Crystal; Space group; System; Method; Remark; E_f [eV atom⁻¹]; expt.
Sc₃Cu₂ intermetallic; No. 164; -; PET-MAD-S 1.6 (machine-learned potential); -; -0.13; -
TaNbCr₄ intermetallic; No. 216; -; OFR2; -; -0.05; -
NbCd₃ intermetallic; No. 221; -; optPBE-vdW; -; 0.15; -
Ta₂Nb₅V₅ intermetallic; No. 13; (2,2) superlattice; SOGGA; -; 0.04; -
TaPt₃ intermetallic; No. 187; -; AM05; doubtful: it includes the strain energy of another functional's geometry; -0.33; -
silver aluminum gallium oxide Ag₂AlGaO₄; No. 166; (1,1) superlattice; GGA-PBEsol; -; -1.65; -
chromium molybdenum phosphide CrMoP₂; No. 187; (4,4) superlattice; r2SCAN-L; -; -0.50; -
Ti2Pt; I4/mmm; -; GGA-PBEsol; -; -0.72; -
hafnium bismuth antimonide HfBiSb; No. 129; (1,1) superlattice; MS-B86bl; -; -0.19; -
Heusler TiCo2Sn; Fm-3m; -; DFT-LDA; doubtful: it includes the strain energy of another functional's geometry; -0.40; formation enthalpy -154 kJ/mol, or -0.398 eV/atom (powder, 298 K, high-temperature direct synthesis calorimetry)
NbCo2; Fd-3m; -; AM05; doubtful: it includes the strain energy of another functional's geometry; -0.23; formation enthalpy -13.7 kcal/mol, or -0.198 eV/atom (298 K)
barium copper antimonide BaCuSb; No. 194; -; r2SCAN+D3(BJ); doubtful: it includes the strain energy of another functional's geometry; -0.82; -
TiPdAu; Cmmm; 1 + 1 superlattice; optPBE-vdW; -; -0.57; -
matlockite-type bismuth oxybromide; -; -; HSE06+D3(BJ); doubtful: it includes the strain energy of another functional's geometry; -1.29; formation enthalpy -297 kJ/mol, or -1.03 eV/atom
BaSrAg₄Pd₂ intermetallic; No. 12; (2,2) superlattice; r2SCAN meta-GGA; -; -0.32; -
iridium cobalt germanide IrCoGe; No. 129; -; DFT-LDA; doubtful: it includes the strain energy of another functional's geometry; -0.06; -
magnesium zinc mercury arsenide Mg₄ZnHgAs₄; No. 156; (2,2) superlattice; PET-OMat-S (machine-learned potential); -; -0.38; -
Ni₂BC; No. 38; (1,1) superlattice; PET-OMat-S (machine-learned potential); -; 0.18; -
YNiCuZn intermetallic; No. 160; -; r2SCAN meta-GGA; -; -0.32; -
LaYMgGa intermetallic; No. 99; -; revTPSS; doubtful: it includes the strain energy of another functional's geometry; -0.37; -
ZrAuGa; P63/mmc; -; DFT-LDA; -; -0.66; -
Ir₂SnPb intermetallic; No. 187; -; SCAN+rVV10; -; 0.04; -
GdRuPd intermetallic; No. 74; -; GGA-PBEsol; -; -0.49; -
Li₃AgH₄S₄; No. 3; -; GGA-PBEsol; -; -0.62; -
Zn₂SiGeP₂Sb₂; No. 1; (3,3) superlattice; r2SCAN meta-GGA; -; -0.15; -
vanadium cobalt nickel silicide VCoNiSi₃; No. 160; -; GGA-PBEsol; -; -0.53; -
Ca₂La₂Zn₂Al intermetallic; No. 160; (4,4) superlattice; r2SCAN+SOC; doubtful: it includes the strain energy of another functional's geometry; -0.20; -
Ta4W2TiAl; P4/mmm; 1 + 1 superlattice; r2SCAN+SOC; -; -0.08; -
Sr2Pt4SnGeSi2; P21/m; 2 + 2 superlattice; PET-MAD-S 1.6 (machine-learned potential); -; -0.92; -
BaSrFe₂Co₂P₄; No. 21; (1,1) superlattice; r2SCAN meta-GGA; -; -0.81; -
ScAuCd intermetallic; No. 123; -; OFR2; -; -0.52; -
Cu3Au-type NbIr₃; -; -; r2SCAN meta-GGA; -; -0.69; -